Formula  Symmetry  System  Method  Remark  Result  observed
ZrWC  P3m1  Ti substituting for Zr, 1 in 9  DFT (PBEsol)  doubtful: it includes the strain energy of another functional's geometry  substitutional energy -0.18 eV  -
Ti2CN  R-3m  neutral N vacancy, 32-atom cell, from the pure elements  rev-vdW-DF2  doubtful: it includes the strain energy of another functional's geometry  formation enthalpy 3.02 eV  -
beta-Sn3N4  P63/m  (0001) surface, 5.2 Å film  DFT (PBEsol)  -  electron affinity 5.62 eV  -
Cd4S2SeTe  Cm  -  r2SCAN meta-GGA  -  a-axis lattice constant 15.96 Å; b 4.336 Å; length of lattice vector c 7.468 Å; ρ 5.232 g/cm³; average distance from each atom to its closest neighbor 2.607 Å; conventional unit-cell parameter β 117.7 degrees  -
monoclinic Si2SnGe  P21/m  -  SCAN  doubtful: it includes the strain energy of another functional's geometry  enthalpy of mixing ΔH_mix from the R-3m end members SiSn and SiGe 26.54 meV atom⁻¹  -
rock-salt InP  Fm-3m  (110) surface, 5.9 Å film  DFT (PBE)  -  work function Φ 4.66 eV  InP (F-43m): work function = 4.65 eV ((110) face)
BN (boron nitride)  -  (10-10) thin film, about 9 Å thick, with In for the outermost B  BLYP  -  VBM depth below vacuum 4.15 eV  -
orthorhombic Sc2InAl3N6  Amm2  neutral N vacancy (site 5 of 6), 24-atom cell, from the pure elements  MACE-MPA-0 (machine-learned potential)  -  formation enthalpy 2.34 eV  -